Task: estimate the hybrid DFT (HSE06) result for LiIn (Fd-3m).
Answer: volume per atom 19.8 Å³/atom
When it is measured, the volume is 19.53 Å³/atom (diffraction).